First-principles data

MGGAC run on Ba3MgFe2O9 (space group P-3m1), Ru substituting for Fe, 1 in 6 finished: net spin moment of the cell = 0.005 μB, largest spin moment on one atom = 2.503 μB
PBEsol+DMFT run on ScFe4Si2(001) slab (space group P42/mnm), 3.7 Å thick film finished: largest lasting moment of a d shell in the paramagnet = 1.556 μB, largest instantaneous moment of a d shell = 2.268 μB, mass enhancement of the quasiparticles = 3.234
DFT-HSE06 run on KYIn2Cl6 (space group R3), Ti substituting for Y, 1 in 4 (remark: doubtful) finished: calculated widest gap near the Fermi level = 2.631 eV
DFT-PBEsol run on MnFe4 (space group R-3m), Cr substituting for Mn, 1 in 7 (remark: doubtful) finished: lattice constant a = 3.935 Å, lattice constant c = 12.07 Å, mean distance from the doped site to its 8 nearest neighbours = 2.412 Å, change in volume per atom = 0.263 %
DFT-PBEsol run on BaPb3 (space group R-3m) finished: volume = 32.7 Å³/atom
mBJ run on Sc4MoWO12 (space group Amm2) finished: calculated band gap = 4.03 eV
DFT-PBEsol run on Ba2PdZn3Ga4 (space group P-4m2), neutral Ga vacancy (V_Ga) (site 2 of 3), 30-atom supercell finished: density of states within about 0.4 eV of the Fermi level = 0.520 states/eV per atom
BEEF-vdW run on SrPt2In2(110) slab (space group C2/m), 12.1 Å thick film finished: work function = 4.29 eV
BEEF-vdW run on CaZrP2O8 (space group C2/m) finished: volume = 13.7 Å³/atom
optB88-vdW run on Cs4Tl4Te4SeS (space group P-1) (remark: doubtful: it includes the strain energy of another functional's geometry) finished: formation energy = -0.81 eV/atom
DFT-PBEsol run on BaTeO4 (space group P21/c) finished: calculated widest gap near the Fermi level = 2.386 eV, calculated gap between filled and empty levels = 2.386 eV
HLE17 run on YRhPdZn(110) slab (space group F-43m), 9.1 Å thick film (remark: doubtful) finished: density of states within about 0.2 eV of the Fermi level = 0.491 states/eV per atom
PET-OMAD-S (machine-learned potential) run on MgPd6Zn5 (space group Cmmm) finished: formation energy = -0.61 eV/atom
SevenNet-l3i5 (machine-learned potential) run on Mg2ZrFeRh4 (space group P4/mmm) finished: volume = 15.6 Å³/atom
DFT-HSE06 run on BaTa2O6 (barium metatantalate) (space group P-31m), (11-20) surface plane, 10.7 Å thick film finished: calculated band gap = 5.68 eV; vs measured: bulk BaTa2O6 (orthorhombic): band gap = 4.1 eV
DFT-r2SCAN run on cubic indium(III) phosphide (space group F-43m), neutral interstitial O (O_i), 32-atom supercell finished: largest shift of a host atom = 0.525 Å
WC run on Y2MnPt3Si4 (space group P-4m2), neutral Si-on-Pt antisite (4-fold site), 30-atom cell, from the pure elements (remark: doubtful: it includes the strain energy of another functional's geometry) finished: formation energy = 1.56 eV
HISS run on Ta6Cr5Mn(001) slab (space group Immm), 13.0 Å thick film finished: calculated band gap = 0.00 eV
N12-SX run on InAl3P2As2 (space group Cm), (010) surface, 10.0 Å film finished: calculated smallest direct gap = 1.875 eV
DFT-PBEsol run on Nb3IrPt2 (space group P4/mmm), (110) surface, 6.0 Å film finished: surface energy = 2.76 J/m2
MACE-MPA-0 (machine-learned potential) run on Li4GeO4 (lithium orthogermanate) (space group Cmcm) finished: volume = 10.1 Å³/atom; vs measured: volume = 9.60 Å³/atom (diffraction)
DFT-HSE06 run on Fr2BiF6, (10-11) film, about 8 Å thick (on the ordered crystal's own axes), with Cl for the outermost F finished: density of states within about 0.2 eV of the Fermi level = 0.179 states/eV per atom
DFT-r2SCAN run on TaPd2(001) slab (space group I4/mmm), 8.4 Å thick film finished: work function = 5.06 eV
PET-OMat-S (machine-learned potential) run on Mo2GaC MAX phase (space group P63/mmc), Ni substituting for Mo (Ni_Mo), 1 out of 16 finished: substitution energy = 0.52 eV
HLE17 run on SrAlSiH(11-20) slab (space group P3m1), 12.6 Å thick film finished: electron affinity = 3.71 eV
DFT-r2SCAN run on AgCu2GaS4 (space group Pmn21) finished: calculated band gap = 0.00 eV
mBEEF run on VB3 (space group C2/m), (001) surface, 11.0 Å film finished: density of states within about 0.2 eV of the Fermi level = 0.464 states/eV per atom
MS1 run on Hf3Zr2TiN6 (space group P-3m1), S substituting for N (S_N) (site 2 of 3), 1 out of 24 (remark: doubtful: it includes the strain energy of another functional's geometry) finished: substitution energy = 2.71 eV
PET-OMat-S (machine-learned potential) run on MnRuCoGa (space group F-43m), Sn substituting for Ga (Sn_Ga), 1 out of 8 finished: substitution energy = 0.72 eV
DFT-PBEsol run on Cr5BSi3 (space group P63/mcm), Ge substituting for Si (Ge_Si), 1 out of 12 finished: substitution energy = 0.85 eV
DFT-r2SCAN run on CdSb2 (space group P-3m1), (0001) surface, 5.5 Å film (remark: doubtful) finished: work function = 4.08 eV
DFT-PBEsol run on Mg2Zn2Se3Te (space group Cm), (010) surface, 8.3 Å film finished: surface energy = 0.40 J/m2